DFT results

Crystal & Space group & System & expt. & Functional & Remark & Result \\
\hline
O5Ta2 & Cmmm, no. 65 & - & O5Ta2 (Amm2): band gap = 4.0 eV (powder, diffuse reflectance) & GGA-PBEsol & - & computed lowest direct bandgap 2.778 eV \\
anhydrite (CaO4S) & Cmcm, no. 63 & +1% biaxial strain in the (100) plane, other dimensions held & unstrained CaO4S (anhydrite, Cmcm): static permittivity = 6.3 (electromagnetic well-logging value) & GGA-PBEsol & - & εs 7.4 \\
Ni3PtSi4 & R3, no. 146 & - & - & GGA-PBE & - & DOS near EF (about ±0.2 eV) 0.396 states/eV per atom \\
B2CoPt & Pmn2_1, no. 31 & - & - & SevenNet-l3i5 (machine-learned potential) & - & lowest Γ-point phonon frequency excluding acoustic modes (imaginary reported as negative) 71.08 cm^-1 \\
CN3Ti3W & P3m1, no. 156 & +1.5% uniaxial strain along [11-20] & - & GGA-PBE & - & atomic volume 10.3 Å^3/atom \\
rhombohedral GeTe & - & - & - & r2SCAN+rVV10 & - & lowest Γ-point phonon frequency excluding acoustic modes (imaginary reported as negative) 97.22 cm^-1 \\
Si4TiV2Zr & Pmm2, no. 25 & - & - & PET-OMat-S (machine-learned potential) & - & ΔHf -0.42 eV/atom \\
Cu2TiWO6 & R-3 & - & - & DFT-LDA & doubtful: it includes the strain energy of another functional's geometry & ΔHf -2.12 eV/atom \\